Simulation summary

Q: What does r2SCAN+rVV10 give for a LiSr3AlAs2Se2(20-3) slab (space group P2/m)?
A: The surface energy per unit area is 0.56 J/m².

Task: estimate the r²SCAN result for the (10-12) surface of AlTi6O3 (space group P63/mmc).
Answer: surface energy per unit area 2.11 J/m²

Task: estimate the r²SCAN result for a Fe2Pt3Bi(001) slab (space group I4/mmm).
Answer: surface energy per unit area 0.16 J/m²

Task: estimate the r2SCAN+rVV10 result for nitronium nitrate (N2O5) (space group P6_3/mmc).
Answer: average volume per atom 11.3 Å³ per atom
In experiments on it, the volume is 11.89 Å³/atom (diffraction).

Q: What does r2SCAN+rVV10 give for AgMgInTe3 (space group C222_1)?
A: The average volume per atom is 33.4 Å³ per atom.

Task: estimate the r²SCAN result for Ni9CdInSnN3 (space group Amm2).
Answer: average volume per atom 11.3 Å³ per atom

Q: What does r²SCAN give for a Sc2WAl3(111) slab (space group P4/mmm)?
A: The surface energy per unit area is 1.54 J/m².

Task: estimate the vdW-DF-cx result for Ta(SeO3)F3 (space group R-3).
Answer: average volume per atom 15.6 Å³ per atom